formula  symmetry  system  method  remark  result  lab value
ordered Si$_{0.875}$Ge$_{0.125}$  P-43m, No. 215  -  GFN1-xTB (tight binding)  -  G$_H$ 44.85 GPa; Hill-averaged Young's modulus 113.8 GPa; elastic stiffness coefficient c$_{11}$ 126.1 GPa; elastic stiffness coefficient c$_{12}$ 59.97 GPa; elastic stiffness coefficient c$_{44}$ 55.02 GPa  -
Bi$_2$S$_3$  R-3m, No. 166  -1% uniaxial strain along [11-20]  PBE+D3(BJ)  -  average volume per atom 25.3 Å^3/atom  unstrained Bi2S3 (Pnma): volume 25.11 Å³/atom (diffraction)
Zn$_2$NBr  -  2D sheet, -2% biaxial strain in its plane  PET-OMat-S (machine-learned potential)  -  lowest zone-center optical phonon frequency (negative if imaginary) 70.54 cm-1  -
HfSTe  P3m1  -  rVV10  without LO-TO splitting  ω$_{max}$(Γ) 269 cm-1  -
ordered AlP$_{0.5}$Sb$_{0.5}$  Ima2, No. 46  -  GGA-PBE  -  theoretical density 3.400 g/cm^3; average nearest-neighbor distance 2.475 Å; lattice parameter a 8.290 Å; unit-cell parameter b 8.308 Å; c lattice constant 11.72 Å  -
MgGeSn$_2$N$_4$  C2, No. 5  -  DFT-LDA  -  calculated VBM–CBM gap 0.75 eV  -
Mn$_2$PtNi$_5$  P4/mmm, No. 123  -  r²SCAN  -  average DOS within approximately ±0.2 eV of the Fermi level 0.471 states/eV per atom; spin polarization near the Fermi level -19.46 %; highest spin magnetic moment among all atomic sites 3.646 Bohr magnetons  -
Mo2CoNi  Pmmm  -  PET-OMat-S (machine-learned potential)  -  E$_{form}$ 0.01 eV atom⁻¹  -
Sc2CoMoO6  C2/m  -  optB88-vdW  -  calculated VBM–CBM gap 0.00 eV  -
cotunnite-type SrH$_2$  -  -  r²SCAN  -  θ$_D$ from the mean sound velocity 378.9 K  -
RbO  P63/mmc  -  MACE-MPA-0 (machine-learned potential)  -  E$_{form}$ -1.06 eV atom⁻¹  Rb2O2 (Immm): formation enthalpy -472 kJ/mol (298 K)
Bi$_2$FeAlO$_6$  R-3, No. 148  +2% biaxial strain in the (0001) plane, other dimensions held  LDA+U  -  direction-averaged hole mass m$_h$ (harmonic mean) 1.189 m_e; highest spin magnetic moment among all atomic sites 4.208 Bohr magnetons; E$_{strain}$ 11.29 meV/atom; mean in-plane stress (negative in compression) 7.617 GPa  -
Co2Au2In3Al3  Pm  -2.4% biaxial strain in the (001) plane  DFT-LDA  doubtful  average DOS within approximately ±0.2 eV of the Fermi level 0.349 states/eV per atom  -
In$_3$PAs$_2$  I-4m2, No. 119  +3% biaxial strain in the (001) plane  SevenNet-l3i5 (machine-learned potential)  -  average volume per atom 29.5 Å^3/atom  -
PbSiC$_2$  P-4m2, No. 115  on the lattice of SnSiC2  HSE  -  calculated VBM–CBM gap 1.92 eV  -
Ag$_9$InSnBi  P3m1, No. 156  +2% biaxial strain in the (0001) plane  GGA-PBE  -  average volume per atom 20.2 Å^3/atom  -